First-principles data

HSE06 predicts that Ag16Ga8AlB7Se32 (I-4) has a calculated energy band gap of 1.9 eV.
HSE06 gives TlCsO2 (P6_3/mmc) a calculated energy band gap of 2.1 eV.
r2SCAN predicts that DyAgO2 (R-3m) (remark: 4f levels left out) has a calculated energy band gap of 2.8 eV.
HSE06 predicts that InGa2AlO6 (Cm) has a calculated energy band gap of 4.1 eV.
r2SCAN predicts that BiSc15In32O72 (P3) has a calculated energy band gap of 1.9 eV.
G0W0 with spin-orbit coupling predicts that Pb2Ti3O8 (C2/m) has a calculated energy band gap of 3.1 eV.
r2SCAN gives CoY2La (Pnma) a calculated energy band gap of 0.0 eV.
r2SCAN gives Sr(OH)I (Pnma) a calculated energy band gap of 4.5 eV.
HSE06 gives SrPt7(SO4)8 (P-1) a calculated energy band gap of 3.6 eV.
r2SCAN+rVV10 gives Ge2TeSe (R-3m) a calculated energy band gap of 0.2 eV.
r2SCAN+rVV10 predicts that 2,5-dithiobiurea (C2/c) has a calculated energy band gap of 3.9 eV.
HSE06 gives brownmillerite dicalcium aluminate a calculated energy band gap of 5.3 eV.
r2SCAN+rVV10 predicts that Zn3Tl4F10 (I4/mmm) has a calculated energy band gap of 4.1 eV.
HSE06 gives Li4OCl2 (I4/mmm) a calculated energy band gap of 6.7 eV.
HSE06 predicts that alpha-beryllium sulphate has a calculated energy band gap of 9.2 eV.
r2SCAN gives Dy2Co2Ga (Immm) (no spin) (remark: 4f levels left out) a calculated energy band gap of 0.0 eV.
r2SCAN gives Ru5MgSr18Na6O36 (P-3) a calculated energy band gap of 0.0 eV.
HSE06 gives BeCa2N2 (I4/mmm) a calculated energy band gap of 2.0 eV.
HSE06 gives chalcopyrite copper gallium telluride a calculated energy band gap of 1.4 eV. Measurements on it find a band gap of 1.18 eV (chalcopyrite).
r2SCAN gives Pd3Mg2Y3 (P6_3/mcm) a calculated energy band gap of 0.0 eV.
HSE06 gives SnBeCu2Te4 (I-4) a calculated energy band gap of 0.8 eV.
G0W0 with spin-orbit coupling gives In2Cd3Se6 (R3) a calculated energy band gap of 1.8 eV.
r2SCAN+rVV10 gives Ba2OTe (P4/nmm) a calculated energy band gap of 2.1 eV. Measurements on it find a band gap of 2.93 eV (single crystal, optical absorption edge).
rev-vdW-DF2 predicts that tin(IV) sulfide (P2_1/c) has a calculated energy band gap of 1.4 eV. When SnS2 (2H, P-3m1) is measured, the band gap is 2.2 eV (indirect).
HSE06 predicts that Zn2CdS3 (Cmc2_1) has a calculated energy band gap of 2.9 eV.
HSE06 gives WTiO5 (C2/c) a calculated energy band gap of 4.0 eV.
HSE06 gives MnAu3I6O18 (P-1) a calculated energy band gap of 1.4 eV.
HSE06 gives orthorhombic bismuth tantalate a calculated energy band gap of 4.5 eV. Measurements on BiTaO4 (P-1) find a band gap of 3.06 eV (powder, UV-vis diffuse reflectance).
HSE06 with spin-orbit coupling gives Bi2Y2O (C2/m) a calculated energy band gap of 0.0 eV.
HSE06 gives Ca2YBiO6 (R3) a calculated energy band gap of 3.8 eV.
PBEsol gives Mg4Cu8Ge4Te15Cl (Cm) a calculated energy band gap of 0.0 eV.
HSEsol gives Zn16Si16Sb31P (C2) a calculated energy band gap of 1.1 eV.